Calculated properties

| compound | space group | case | functional | remark | result | experimental value |
|---|---|---|---|---|---|---|
| orthorhombic Ag3Sn | - | under biaxial strain of -2% in the (001) plane | DFT (PBEsol) | - | density of states within about 0.2 eV of the Fermi level 0.280 states/eV per atom; energy relative to the unstrained cell 5.772 meV/atom; mean in-plane stress, positive in tension -2.463 GPa | - |
| TiFe2Co2Au | Imm2 | +2% biaxial strain parallel to (001), zero out-of-plane strain | MVS | doubtful | net magnetic moment 1.24 μB per atom | - |
| CsRbHgTe | F-43m | - | SevenNet-0+D3(BJ) (machine-learned potential) | - | longitudinal speed of sound in a polycrystal 1.978 km/s; transverse speed of sound in a polycrystal 0.977 km/s; elastic Debye temperature 95.45 K | - |
| Pb2CdS2Se | Cm | +3% biaxial strain parallel to (001), zero out-of-plane strain | r2SCAN meta-GGA | - | energy relative to the unstrained cell 11.49 meV/atom; mean in-plane stress, positive in tension 1.954 GPa | - |
| Sc3Zn2Ga | P-3m1 | - | DFT-LDA | - | formation energy -0.50 eV per atom | - |
| Ba3BeN2Se | P4/mmm | - | HSE06 hybrid DFT | - | density 4.911 g/cm³; mean distance to the nearest neighbour 2.404 Å; lattice constant a 4.290 Å; lattice constant c 9.700 Å; mean distance from the Se site to its 6 nearest neighbours 3.059 Å | - |
| TiSnS2Te2 | P3m1 | at the lattice parameters of ZrSnS2Te2 | rVV10 | without LO-TO splitting | highest zone-center phonon frequency 280 cm⁻¹ | - |
| MgGaInSe2Te2 | C2 | - | PET-MAD-S 1.6 (machine-learned potential) | - | lowest optical phonon at the zone centre (negative if imaginary) 61.18 cm⁻¹ | - |
| LaYW2N6 | Amm2 | - | DFT (PBEsol) | - | transverse speed of sound in a polycrystal 2.876 km/s; elastic Debye temperature 395.6 K | - |
| InGaAl4N6 | P3m1 | - | HLE17 | - | computed band gap 1.76 eV | - |
| SbScO3 | R3m | - | CHGNet 0.3.0 (machine-learned potential) | - | bulk modulus 38 GPa | - |
| ordered Cd0.2Zn0.8O | C2/m | - | r2SCAN+D3(BJ) | doubtful: it includes the strain energy of another functional's geometry | formation energy -1.47 eV per atom | - |
| CaSnO3 | Cmcm | -1% [100] uniaxial strain | r2SCAN0 | - | computed band gap 5.61 eV | unstrained CaSnO3 (perovskite, Pnma): optical gap = 4.44 eV |
| Pd4Zn3Al | I4/mmm | - | r2SCAN+SOC | - | formation energy -0.67 eV per atom | - |
| CrNi2 | P6_3/mmc | - | DFT-LDA | doubtful | largest spin moment on one atom 0.000 μB | - |
| TaPd2 | Immm | -2.25% biaxial strain in the (100) plane | WC | - | density of states within about 0.2 eV of the Fermi level 0.581 states/eV per atom; mean Fermi velocity 4.751 10⁵ m/s | - |
| ordered SrS0.5Te0.5 | P4/mmm | - | SG4 | - | lowest optical phonon at the zone centre (negative if imaginary) 52.16 cm⁻¹ | - |
| CdHg2Be2Te5 | R3m | - | DFT (PBEsol) | - | volume 29.2 Å³ per atom | - |
| chalcopyrite MgSiAs2 | I-42d | -1.5% biaxial strain in the (001) plane | r2SCAN+D3(BJ) | - | energy relative to the unstrained cell 2.547 meV/atom; mean in-plane stress, positive in tension -1.191 GPa | - |
| Au2GeSe3 | Imm2 | - | DFT (PBEsol) | - | volume 24.8 Å³ per atom | - |
| SrCr2C2 | I4/mmm | -0.5% biaxial strain in the (001) plane | r2SCAN meta-GGA | - | lattice constant a 3.658 Å; lattice constant c 10.81 Å; density 4.951 g/cm³; mean distance to the nearest neighbour 2.240 Å; shortest distance from Sr to its first shell of neighbours 3.209 Å; longest distance from Sr to its first shell of neighbours 3.658 Å | - |
| SrMgIn2 | Fm-3m | - | MACE-MPA-0 (machine-learned potential) | - | lowest optical phonon at the zone centre (negative if imaginary) 72.29 cm⁻¹ | - |
| TaNbCN | P-3m1 | at the lattice parameters of TaMoCN | DFT (PBEsol) | - | resistivity from phonons at 300 K (in the basal plane) 25.08 μΩ cm; resistivity from phonons at 300 K (along c) 64.62 μΩ cm; electron-phonon coupling constant λ 0.632; electrons' mean free path at 300 K 3.746 nm | - |
| YSc3In2N6 | P3m1 | +3% biaxial strain in the (10-10) plane | r2SCAN-L | - | computed band gap 0.63 eV | - |
| Pd2AuZn3 | P4/mmm | +1.5% biaxial strain parallel to (001), zero out-of-plane strain | PET-OMAD-S (machine-learned potential) | - | lowest optical phonon at the zone centre (negative if imaginary) 56.41 cm⁻¹ | - |
| Mn2NiSi | P4/mmm | - | DFT (PBEsol) | - | volume 11.0 Å³ per atom | - |
| ordered MgS0.25Se0.25Te0.5 | P3m1 | - | OFR2 | - | volume 28.1 Å³ per atom | - |
| Fr3LaF6 | I4/m | - | r2SCAN+D3(BJ) | - | mean electron effective mass 0.42 electron masses | - |
| Pb4HgS3Se2 | R3m | - | LAK | - | computed band gap 1.13 eV | - |
| PbSb2Te4 | R-3m | - | DFT-LDA | - | volume 31.4 Å³ per atom | - |
| BaCd2Sb | P4mm | - | SCAN+rVV10 | - | density of states within about 0.2 eV of the Fermi level 0.470 states/eV per atom; mean Fermi velocity 4.562 10⁵ m/s | - |
| zincblende CdTe | F-43m | -0.8% [110] uniaxial strain | DFT (PBEsol) | - | volume 34.1 Å³ per atom | unstrained CdTe (F-43m): volume = 34.01 Å³/atom (diffraction) |